Computed values

r2SCAN predicts that LiPSe3 (C2/m) (remark: without LO-TO splitting) has a maximum zone-center phonon frequency (no LO-TO splitting) of 491 cm^-1. r2SCAN+rVV10 gives Ba3K2P3Rb (Amm2) (remark: without LO-TO splitting) a maximum zone-center phonon frequency (no LO-TO splitting) of 240 cm^-1. r2SCAN gives BLaN2 (P2_1) (remark: without LO-TO splitting) a maximum zone-center phonon frequency (no LO-TO splitting) of 1187 cm^-1. r2SCAN+rVV10 gives KS2Sc (R-3m) (remark: without LO-TO splitting) a maximum zone-center phonon frequency (no LO-TO splitting) of 340 cm^-1. r2SCAN+rVV10 predicts that Pb2SeBr2 (Pnma) (remark: without LO-TO splitting) has a maximum zone-center phonon frequency (no LO-TO splitting) of 162 cm^-1. r2SCAN+rVV10 predicts that silver cyanate (P2_1/m) (remark: without LO-TO splitting) has a maximum zone-center phonon frequency (no LO-TO splitting) of 2237 cm^-1. In experiments on AgOCN (P21/m), the highest zone-centre phonon is 2152 cm⁻¹ (powder, FT-IR absorption). r2SCAN+rVV10 predicts that magnesium sulfide (F-43m) (remark: without LO-TO splitting) has a maximum zone-center phonon frequency (no LO-TO splitting) of 340 cm^-1. Experimentally, MgS (Fm-3m) has a highest zone-centre phonon of 240 cm⁻¹ (infrared spectroscopy). r2SCAN+rVV10 gives Ge2PdPtSe2 (P2_1) (remark: without LO-TO splitting) a maximum zone-center phonon frequency (no LO-TO splitting) of 259 cm^-1.